Simulation summary

formula & space group & system & theory & remark & result & experimental value \\
\hline
CaGeTe2 & R-3m & - & r²SCAN+rVV10 & - & mean atomic volume 29.4 Å^3/atom & - \\
Mg3BiN & Pm-3m & - & r²SCAN with the gap of HSE06, with independent particles & - & extinction coefficient k of the film at 365 nm 2.22; film refractive index at 365 nm 4.20 & - \\
PtTe$_8$ (platinum telluride) & Fmmm & (012)-oriented surface & r²SCAN+rVV10 & - & specific surface energy 0.27 J m-2 & - \\
Ge$_3$SiO$_8$ & P3$_2$ & - & r²SCAN & - & maximum directional lattice thermal conductivity at 300 K from the Boltzmann transport equation with r2SCAN 7.67 W m⁻¹ K⁻¹ & - \\
IrTaO4 & P-421m & temperature: 300 & r²SCAN & - & lattice thermal conductivity along the c axis at 300 K (BTE, r2SCAN) 15.50 W m⁻¹ K⁻¹ & - \\
AgAuInSb (silver gold indium antimonide) & P3m1 & - & LDA & - & total magnetic moment per atom 0.00 Bohr magnetons per atom & - \\
Mg$_3$HgS$_4$ (magnesium mercury sulfide) & P$\bar{4}$3m & - & a thermal average over PBEsol's bands (fitted to HSE06's, with spin-orbit coupling) & - & HSE06 hole conductivity mass m*$_{cond}$ 1.636 m₀ & - \\
NiAlSi (nickel aluminum silicide) & F$\bar{4}$3m & spin-orbit: if heavy & r²SCAN with the coupling to phonons & - & electronic heat capacity coefficient calculated with r2SCAN, after any correction for spin-orbit interaction 3.18 mJ/(mol K²) & - \\
intermetallic LiNi$_2$Al & Fm$\bar{3}$m & - & r²SCAN & - & largest atom-resolved magnetic moment 0.19 μB; μ_0M_s 0.08 T; unsigned degree of spin polarisation at E$_F$ 40 %; min(E$_{non}$-FM) − E$_{FM}$ 5 meV per magnetic atom & - \\
Li$_2$YScC$_2$ (lithium yttrium scandium carbide) & R3m & - & HSE06 & - & calculated energy band gap 1.56 eV & - \\
AgAsSe & Pnma & - & r²SCAN & - & elastic shear modulus 11 GPa; Young's modulus E 29 GPa & - \\
La$_4$O$_2$NTe$_2$F & C222 & - & r²SCAN & - & elastic shear modulus 33 GPa; Young's modulus E 85 GPa & - \\
Mg$_7$LiRbTe$_6$Se$_2$ & P3m1 & - & HSEsol & - & calculated smallest direct gap 3.26 eV; bandgap calculated with spin–orbit coupling (SOC) 3.03 eV; D$_{calc}$ 3.06 g/cm³; energy relative to competing phases 73 meV per atom & - \\
Na$_2$HgCd$_3$Te$_5$ (sodium mercury cadmium telluride) & P$\bar{1}$ & - & r²SCAN & - & E$_f$ -0.60 eV/atom & - \\
Ti$_2$PTe$_2$ & R$\bar{3}$m & spin-orbit: if heavy & the Boltzmann equation for a metal (r²SCAN, scaled by Ziman's formula, with PBEsol's spin-orbit correction) & - & electrical resistivity due to phonon scattering at 77 K in the Ziman approximation, using r2SCAN with any correction for spin-orbit interaction 7.26 micro-ohm cm & - \\
LiSi11B6 & Pmna & - & r²SCAN & - & D$_{calc}$ 2.30 g/cm³; energy relative to competing phases 59 meV per atom; atomisation energy per atom 5.05 eV/atom & - \\
intermetallic RuPtAl$_2$ & P2$_1$ & (001)-oriented surface & r²SCAN & - & specific surface energy 1.97 J m-2 & - \\
NiPd4O5 & P42/m & temperature: 300 & Boltzmann equation in PET-MAD, on a structure that the potential relaxed and DFT didn't & - & average lattice thermal conductivity at 300 K from the Boltzmann transport equation with a machine-learned potential 58.23 W m⁻¹ K⁻¹; lattice thermal conductivity along the most conductive direction at 300 K from the Boltzmann transport equation with a machine-learned potential 62.75 W m⁻¹ K⁻¹; lowest directional lattice thermal conductivity at 300 K from the Boltzmann transport equation with a machine-learning interatomic potential 55.97 W m⁻¹ K⁻¹; lattice thermal conductivity anisotropy ratio κ$_{max}$/κ$_{min}$ at 300 K (BTE, machine-learned potential) 1.12; isotopically pure mean κ$_L$ at 300 K (MLIP, BTE) 64.16 W m⁻¹ K⁻¹; MLIP-BTE average phonon linewidth normalized by frequency at 300 K 0.36 % & - \\
Ba$_2$MgO$_3$ (barium magnesium oxide) & C2/c & - & DD-RSH-CAM with spin-orbit coupling & - & calculated energy band gap 6.49 eV & - \\
Zr$_2$Be$_2$C$_3$ (zirconium beryllium carbide) & R$\bar{3}$m & - & r²SCAN & - & mean atomic volume 10.5 Å^3/atom & - \\
Be$_2$SeS & P$\bar{4}$m2 & - & HSE06 & - & mean atomic volume 15.6 Å^3/atom & - \\
Gd$_2$FeOsB$_4$ (gadolinium iron osmium boride) & P2$_1$/m & - & r²SCAN & - & E$_f$ -0.48 eV/atom & - \\
Bi4CdS7 & P-3m1 & - & HSE06 & - & calculated smallest direct gap 1.35 eV & - \\
intermetallic BaAg$_8$ & P4/mbm & - & r²SCAN & - & mean atomic volume 22.4 Å^3/atom & - \\
spinel MgGa2O4 & Fd-3m & temperature: 300 & r²SCAN & - & maximum directional lattice thermal conductivity at 300 K from the Boltzmann transport equation with r2SCAN 22.45 W m⁻¹ K⁻¹; average lattice thermal conductivity κ$_L$ at 300 K without isotope scattering (Boltzmann transport equation, r2SCAN) 22.70 W m⁻¹ K⁻¹; four-phonon scattering fraction for heat-carrying modes at 300 K from the Boltzmann transport equation with r2SCAN 3.1 %; phonon mean free path at 50% cumulative lattice thermal conductivity at 300 K (BTE, r2SCAN) 147.9 nm; a-axis lattice thermal conductivity at 300 K (r2SCAN, phonon BTE) 22.45 W m⁻¹ K⁻¹; phonon thermal conductivity along b at 300 K from r²SCAN Boltzmann transport calculations 22.45 W m⁻¹ K⁻¹ & thermal conductivity 16.26 W/(m K) (spinel, single crystal, 298 K) \\
LiCu$_2$O$_3$ (lithium copper oxide) & I$\bar{4}$m2 & - & r²SCAN & - & D$_{calc}$ 4.97 g/cm³; energy relative to competing phases 67 meV per atom; atomisation energy per atom 4.03 eV/atom; electronic DOS g(E$_F$) 0.36 per eV per atom & - \\
Be2Mn2Al3Ir5Se16 & P2/m & (110) surface & r²SCAN & may be polar & specific surface energy 0.73 J m-2 & - \\
V$_3$PtN (vanadium platinum nitride) & Pm$\bar{3}$m & - & r²SCAN & - & total magnetic moment per atom 0.00 Bohr magnetons per atom & - \\
intermetallic Hf$_2$IrCuSn$_2$ & I$\bar{4}$2d & temperature: 300 & r²SCAN & - & maximum directional lattice thermal conductivity at 300 K from the Boltzmann transport equation with r2SCAN 9.08 W m⁻¹ K⁻¹; average lattice thermal conductivity κ$_L$ at 300 K without isotope scattering (Boltzmann transport equation, r2SCAN) 9.16 W m⁻¹ K⁻¹; four-phonon scattering fraction for heat-carrying modes at 300 K from the Boltzmann transport equation with r2SCAN 2.8 %; phonon mean free path at 50% cumulative lattice thermal conductivity at 300 K (BTE, r2SCAN) 82.4 nm; a-axis lattice thermal conductivity at 300 K (r2SCAN, phonon BTE) 9.08 W m⁻¹ K⁻¹; phonon thermal conductivity along b at 300 K from r²SCAN Boltzmann transport calculations 9.08 W m⁻¹ K⁻¹ & - \\
YLuGeAs & R3m & - & r²SCAN+rVV10 & - & E$_f$ -1.25 eV/atom & - \\
cadmium thioindate (CdIn$_2$S$_4$) & Fd$\bar{3}$m & - & r²SCAN & - & bulk modulus K 74 GPa & bulk modulus 78 GPa (powder, high-pressure X-ray diffraction) \\
Ta$_8$Li$_7$NaCs$_{16}$O$_{32}$ & P1 & - & r²SCANh & - & E$_f$ -2.48 eV/atom & - \\